DFT results

[GGA-PBEsol] TiCo3 (I4/mmm, no. 139): density ρ = 8.418 g/cc, lattice parameter a = 3.537 Å, mean bond length at the Ti site for 12-fold coordination = 2.503 Å
[r²SCAN] Ti2CdAu (P2_1/m, no. 11), 4/4 superlattice: density ρ = 9.504 g/cc, average nearest-neighbour interatomic distance = 2.776 Å, lattice parameter a = 6.375 Å, b-axis length = 3.265 Å, c = 13.60 Å, conventional unit cell angle β = 90.13 °
[r²SCAN+rVV10] MnPtSe2S2 (P2/m, no. 10), 4/4 superlattice: density ρ = 6.490 g/cc, average nearest-neighbour interatomic distance = 2.422 Å, lattice parameter a = 6.116 Å, b-axis length = 3.559 Å, c = 22.20 Å, conventional unit cell angle β = 90.59 °
[HSE] magnesium thioaluminate (MgAl2S4) (I-4, no. 82): density ρ = 2.213 g/cc, average nearest-neighbour interatomic distance = 2.283 Å, lattice parameter a = 5.527 Å, c = 10.15 Å, mean bond length at the S site for 3-fold coordination = 2.324 Å
[r²SCAN] Ti6AgAu (F4_132, no. 210), 2/2 superlattice: density ρ = 7.398 g/cc, average nearest-neighbour interatomic distance = 2.627 Å, lattice parameter a = 10.21 Å, mean bond length at the Au site for 12-fold coordination = 2.842 Å, mean bond length at the Ag site for 12-fold coordination = 2.863 Å
[r²SCAN] Lu4Sb2BiAs (R-3m), 1 + 1 superlattice: density ρ = 9.416 g/cc, average nearest-neighbour interatomic distance = 2.974 Å, lattice parameter a = 4.229 Å, c = 41.91 Å, mean bond length at the Bi site for 6-fold coordination = 3.073 Å, mean bond length at the As site for 6-fold coordination = 2.896 Å
[r²SCAN] HfZrTiRuN4 (Pm, no. 6), 2/2 superlattice: density ρ = 9.199 g/cc, average nearest-neighbour interatomic distance = 2.150 Å, lattice parameter a = 5.165 Å, b-axis length = 3.210 Å, c = 10.40 Å, conventional unit cell angle β = 96.27 °
[r²SCAN] SrIrRhB2 (F222, no. 22), 1/1 superlattice: density ρ = 8.800 g/cc, average nearest-neighbour interatomic distance = 2.299 Å, lattice parameter a = 6.060 Å, b-axis length = 9.430 Å, c = 10.68 Å, mean bond length at the Ir site for 4-fold coordination = 2.114 Å
[r²SCAN] AgCuAuBr4 (I-4, no. 82): density ρ = 5.896 g/cc, average nearest-neighbour interatomic distance = 2.477 Å, lattice parameter a = 5.920 Å, c = 11.06 Å, mean bond length at the Br site for 3-fold coordination = 2.572 Å
[r²SCAN] Cr2Co (Fd-3m): density ρ = 8.043 g/cc, average nearest-neighbour interatomic distance = 2.414 Å, lattice parameter a = 6.456 Å, mean bond length at the Co site for 16-fold coordination = 2.706 Å
[GGA-PBEsol] Ti2W2Co2CuAg (Pm, no. 6), 1/1 superlattice: density ρ = 11.27 g/cc, average nearest-neighbour interatomic distance = 2.531 Å, lattice parameter a = 5.921 Å, b-axis length = 3.144 Å, c = 5.958 Å, conventional unit cell angle β = 90.81 °
[rev-vdW-DF2] Ge2Po2TeS (P-1), 2 + 2 superlattice: density ρ = 6.956 g/cc, average nearest-neighbour interatomic distance = 2.576 Å, lattice parameter a = 6.589 Å, b-axis length = 6.844 Å, c = 7.698 Å, mean bond length at the Te site for 2-fold coordination = 2.783 Å
[r²SCAN] YScN2 (P4/mmm, no. 123), 3/3 superlattice: density ρ = 5.102 g/cc, average nearest-neighbour interatomic distance = 2.271 Å, lattice parameter a = 3.349 Å, c = 14.09 Å, mean bond length at the Sc site for 6-fold coordination = 2.324 Å, mean bond length at the Y site for 6-fold coordination = 2.399 Å
[r²SCAN] HfNi4Ag (F-43m): density ρ = 11.25 g/cc, average nearest-neighbour interatomic distance = 2.517 Å, lattice parameter a = 6.751 Å, mean bond length at the Ag site for 16-fold coordination = 2.829 Å
[r²SCAN] LaZnGa2Ge (I4mm): density ρ = 6.857 g/cc, average nearest-neighbour interatomic distance = 2.658 Å, lattice parameter a = 4.483 Å, c = 10.04 Å, mean bond length at the Ga site for 8-fold coordination = 2.877 Å
[r²SCAN] Hf3Ti3Al2 (P21/m), 2 + 2 superlattice: density ρ = 8.208 g/cc, average nearest-neighbour interatomic distance = 2.851 Å, lattice parameter a = 5.306 Å, b-axis length = 5.821 Å, c = 9.604 Å, conventional unit cell angle β = 90.03 °
[r²SCAN] orthorhombic rhodium germanide: density ρ = 9.649 g/cc, average nearest-neighbour interatomic distance = 2.473 Å, lattice parameter a = 5.656 Å, b-axis length = 3.327 Å, c = 6.421 Å, mean bond length at the Rh site for 10-fold coordination = 2.709 Å [measured: density 9.7 g/cm³ (calculated from X-ray cell), a = 5.7, b = 3.25, c = 6.48 Å (diffraction, on the paper's own axes)]
[GGA-PBEsol] Mn2Fe4SiGe (P4/mmm, no. 123), 2/2 superlattice: density ρ = 8.008 g/cc, average nearest-neighbour interatomic distance = 2.494 Å, lattice parameter a = 3.558 Å, c = 14.22 Å, mean bond length at the Ge site for 12-fold coordination = 2.535 Å, mean bond length at the Si site for 12-fold coordination = 2.495 Å
[r²SCAN] ZrSnSi2O8 (I-4, no. 82), 1/1 superlattice: density ρ = 5.553 g/cc, average nearest-neighbour interatomic distance = 1.730 Å, lattice parameter a = 4.705 Å, c = 10.65 Å, mean bond length at the Zr site for 8-fold coordination = 2.208 Å, mean bond length at the Sn site for 8-fold coordination = 2.204 Å
[r²SCAN] CdY3Al2 (P4/mmm): density ρ = 4.939 g/cc, average nearest-neighbour interatomic distance = 3.141 Å, lattice parameter a = 3.619 Å, c = 11.12 Å, mean bond length at the Cd site for 14-fold coordination = 3.403 Å
[r²SCAN] Ba2CuAgSb2 (P-3m1), 2 + 2 superlattice: density ρ = 6.228 g/cc, average nearest-neighbour interatomic distance = 3.029 Å, lattice parameter a = 4.745 Å, c = 18.86 Å, mean bond length at the Cu site for 3-fold coordination = 2.740 Å, mean bond length at the Ag site for 3-fold coordination = 2.740 Å
[HSE] magnesium gallium selenide (MgGa2Se4) (P-42m, no. 111): density ρ = 4.469 g/cc, average nearest-neighbour interatomic distance = 2.451 Å, lattice parameter a = 5.487 Å, c = 5.920 Å, mean bond length at the Ga site for 4-fold coordination = 2.431 Å
[r²SCAN] Na2RhSbSe4 (P2_1/m, no. 11), 2/2 superlattice: density ρ = 5.209 g/cc, average nearest-neighbour interatomic distance = 2.674 Å, lattice parameter a = 8.294 Å, b-axis length = 3.918 Å, c = 11.54 Å, conventional unit cell angle β = 94.16 °
[GGA-PBEsol] Sc3Ru2Fe (P4/mmm): density ρ = 6.920 g/cc, average nearest-neighbour interatomic distance = 2.720 Å, lattice parameter a = 3.167 Å, c = 9.397 Å, mean bond length at the Fe site for 8-fold coordination = 2.732 Å